MgCd₄ZnS₆ (space group P3m1), -2.4% biaxial strain in the (10-10) plane by PET-MAD-S 1.6 (machine-learned potential) → mean atomic volume 23 Å³/atom
L10 PdFe, spins alternating (001) planes by PBEsol → length of lattice vector a 2.694 Å, c-axis lattice parameter 3.631 Å, ρ_calc 10.22 g/cc, mean nearest-neighbour (NN) spacing 2.632 Å; vs experiment: PdFe (L1_0, P4/mmm): a = 2.73, c = 3.73 Å (small primitive tetragonal cell)
Sr2MgWO6 (space group I4/m), +0.8% uniaxial strain along [001] by PBE → theoretical Eg (direct) 3.130 eV; vs experiment: unstrained Sr2MgWO6 (I4/m): optical gap = 3.6 eV (onset of absorption, approximate)
LaYAl₂O₆ (space group R32), +2.4% biaxial strain in the (0001) plane by PET-OMAD-S (machine-learned potential) → mean atomic volume 11 Å³/atom
rutile (TiO₂), -2.4% uniaxial strain along [001] by PBE+D3(BJ)-ATM → mean atomic volume 10 Å³/atom; vs experiment: unstrained TiO2 (P42/mnm): volume = 10.39 Å³/atom (300 K, diffraction)
PbSb (space group P6/mmm) by PET-MAD-S 1.6 (machine-learned potential) → mean atomic volume 30 Å³/atom
Ga₃Nb₃N₈ (space group Pm), -1% biaxial strain in the (100) plane by PBE → length of lattice vector a 8.245 Å, cell length b 3.314 Å, c-axis lattice parameter 8.161 Å, ρ_calc 5.015 g/cc, mean nearest-neighbour (NN) spacing 1.937 Å, shortest Ga–neighbor distance in the first coordination shell 1.909 Å
Mg₄SSeTe₂ (space group P-42m), -1% biaxial strain in the (001) plane by PBEsol → length of lattice vector a 6.069 Å, c-axis lattice parameter 6.160 Å, ρ_calc 3.392 g/cc, mean nearest-neighbour (NN) spacing 2.568 Å, shortest Mg–neighbor distance in the first coordination shell 2.491 Å, longest Mg–neighbour distance in the first coordination sphere 2.748 Å
Rb₄KNaAu₂O₂ (space group P4/mmm), -3% biaxial strain in the (001) plane by HSE03 (remark: doubtful: the step to a band edge, which was taken from another method's bands, may not hold here) → theoretical VBM–CBM gap 1.0 eV
Sr₂HgB₂O₆ (space group R-3m), -1% biaxial strain in the (0001) plane by r2SCAN → electron effective mass 0.38 m0
In₅AlAs₆ (space group P3m1), on the lattice of In5AlP6 by PBE → theoretical VBM–CBM gap 0.3 eV
FeAl₂B₆ (space group R-3m) by optB88-vdW (remark: doubtful: it includes the strain energy of another functional's geometry) → ΔEf -0.1 eV atom⁻¹
Cr₂VWMn₄ (space group R-3m) by PBEsol → ρ_calc 10.05 g/cc, mean nearest-neighbour (NN) spacing 2.408 Å, length of lattice vector a 4.023 Å, c-axis lattice parameter 19.75 Å, average Cr-site bond length (14 nearest neighbors) 2.629 Å
beta-Si₃N₄ (space group P6₃/m), +2.4% uniaxial strain along [1-100], other dimensions held by HSE06@PBE → theoretical VBM–CBM gap 5.9 eV; vs experiment: unstrained Si3N4 (amorphous): band gap = 5.0 eV (298 K)
YSc₂Al₂N₅ (space group R3m), -2% biaxial strain in the (0001) plane by PBEsol → mean atomic volume 10 Å³/atom
Ga4Te3Se (space group P3m1), +2.25% biaxial strain in the (0001) plane, other dimensions held by PBE+D3(BJ) → mean nearest-neighbour (NN) spacing 2.560 Å, shortest Te–neighbor distance in the first coordination shell 2.685 Å, longest Te–neighbour distance in the first coordination sphere 2.689 Å
GeSiCSn (space group Cm), -3% biaxial strain in the (001) plane by PBE → mean atomic volume 18 Å³/atom
Fe₃PtNi₄ (space group R-3m) by PBEsol → magnetization M 1.3 Bohr magnetons per atom
CdBrI, sheet by PBEsol (remark: doubtful) → electron affinity (EA) 3.9 eV
KSr₂AsF₂ (space group P-6m2), at 2 GPa by PBEsol → mean atomic volume 23 Å³/atom
Mo₃VS₇Se (space group P3m1) by LDA (remark: doubtful) → mean atomic volume 17 Å³/atom
L10 NiFe, +2.4% biaxial strain in the (001) plane by PBEsol → magnetization M 1.6 Bohr magnetons per atom; vs experiment: unstrained NiFe (alloy, Fm-3m): saturation moment per atom = 1.64 μB (magnetic induction)
GaAlO3 (space group R3m) by SevenNet-0 (machine-learned potential) → mean atomic volume 10 Å³/atom
ScAlN₂ (space group R3m), +1.5% biaxial strain in the (10-10) plane, other dimensions held by PBEsol → mean nearest-neighbour (NN) spacing 1.965 Å, shortest N–neighbor distance in the first coordination shell 1.919 Å, longest N–neighbour distance in the first coordination sphere 2.152 Å
FeCoPtNi (space group Pmmm), +1.5% uniaxial strain along [010] by MACE-MPA-0 (machine-learned potential) → E(ε) − E(0) 1.362 meV/atom, uniaxial normal stress (compression negative) 2.278 GPa
ZrTiSe₄ (space group I-4m2), +1.5% biaxial strain in the (001) plane by GFN1-xTB (tight binding) → theoretical VBM–CBM gap 0.0 eV
berlinite (AlPO₄), -1.6% biaxial strain in the (11-20) plane by PBE → theoretical Eg (direct) 5.735 eV
TiW₃Al₂C₂ (space group P-3m1), P-3m1 order with 17% unlike pairs by PBEsol → ρ_calc 10.72 g/cc, mean nearest-neighbour (NN) spacing 2.267 Å, length of lattice vector a 2.992 Å, c-axis lattice parameter 27.08 Å
alpha-PbO₂ (space group Pbcn) by PET-OMat-S (machine-learned potential) → bulk modulus 103 GPa; vs experiment: bulk modulus = 141 GPa (II)
SrGeCO (space group P3m1) by MACE-MPA-0 (machine-learned potential) → ΔEf -0.7 eV atom⁻¹
ZrTe2, sheet by PBE → mean nearest-neighbour (NN) spacing 2.917 Å, height difference Δz between the highest and lowest atoms 3.606 Å, length of lattice vector a 3.972 Å, average Zr-site bond length (6 nearest neighbors) 2.917 Å
NiW (space group P4/mmm) by AM05 → mean atomic volume 13 Å³/atom